DFT results

| Formula | Space group | experimental value | Functional | Remark | Result |
|---|---|---|---|---|---|
| hexagonal FeGe | P6/mmm | FeGe (B20, P213): saturation moment per atom 0.5 μB (bulk, field-saturated helimagnet) | vdW-DF2 | in its own antiferromagnetic order | net magnetization 0.00 μ_B/atom |
| monoclinic SnGa4S7 | Pc | a = 7.269, b = 6.361, c = 12.408 Å (293 K, X-ray diffraction, on the paper's own axes) | optB88-vdW | - | a-axis length 7.333 Å; lattice parameter b 6.417 Å; c-axis length 12.546 Å; lattice parameter β 106.67 ° |
| hcp Co | P63/mmc | ordered moment 1.71 μB (powder, for Co) | vdW-DF2 | - | spin magnetic moment μS on the cobalt atom 1.69 Bohr magnetons |
| MgB4 | Pnma | a = 5.464, b = 4.428, c = 7.472 Å (diffraction, on the paper's own axes) | HSE06+D3 | - | a-axis length 5.370 Å; lattice parameter b 4.335 Å; c-axis length 7.363 Å |
| 2H-WSe2 | - | highest zone-centre phonon 310 cm⁻¹ (resonant Raman scattering) | PET-MAD, harmonic, on a structure that the potential relaxed and DFT didn't | without LO-TO splitting | highest phonon wavenumber at q = 0 (without LO–TO splitting) 312 cm^-1 |
| chalcopyrite-type ZnSiP2 | - | formation enthalpy -123.9 kJ/mol | revTPSS | - | enthalpy of formation -0.27 eV/atom |
| YAl2 | Fd-3m | C11 171 GPa | BLYP | - | shear modulus of a randomly oriented polycrystal 49.1 GPa; E_iso 120 GPa; polycrystalline Poisson's ratio ν 0.220; elastic stiffness c11 149 GPa; elastic stiffness c12 32.6 GPa; elastic stiffness c13 32.6 GPa |
| spinel Co2ZnO4 | - | a = 8.047 Å (spinel) | vdW-DF3-opt2 | - | a-axis length 8.090 Å |
| EuMnO3 | Pnma | - | r2SCANh | - | net magnetization 0.52 μ_B/atom |
| rhombohedral CrBr3 | - | - | r2SCAN+D3 | D3 may have made this false; the highest of several in any direction; with HSE06's ε∞ | wavenumber of the LO mode at the zone centre 314 cm^-1 |
| Cr2CdSe4 spinel | - | - | revPBE+D3 | D3 may have made this false | spin magnetic moment μS on the chromium atom 2.81 Bohr magnetons |
| WLi2O4-I | - | optical gap 3.5 eV (indirect-transition Tauc fit, Kubelka-Munk Tauc plot) | revPBE+D3 | - | computed band-gap energy 5.15 eV |